First-principles data

[SCAN] Chevrel-phase Mo6TlSe8 (remark: doubtful: it includes the strain energy of another functional's geometry): formation energy = -0.5 eV per atom
[PBEsol] Fe (iron) (#225), biaxial ε_∥ = -0.8%, (001) plane (remark: doubtful): calculated band gap = 0.0 eV; vs lab value: unstrained Fe (phase not stated): band gap 0 eV (a metal, no gap)
[PBEsol] calcite-type indium borate (#167): volume = 11 Å³ per atom; vs lab value: volume 10.36 Å³/atom (296 K, diffraction)
[PBEsol] TiReS2Se2 (#187) (remark: doubtful: it includes the strain energy of another functional's geometry): formation energy = -0.7 eV per atom
[r2SCAN+D4] ordered Mg0.2Zn0.8O (#12), -1.5% biaxial strain in (001), no Poisson relaxation (remark: doubtful): hole mass (harmonic mean over directions) = 0.877 m_e
[LDA] Li6F5Br (P2/m), at 4 GPa: electron effective mass = 0.78 electron masses
[PET-OMat-S (machine-learned potential)] Ge3C (#115): bulk modulus = 92 GPa
[LDA] RbW2O6 (#227), +1.6% biaxial strain in (001), no Poisson relaxation: mean in-plane stress, positive in tension = 4.663 GPa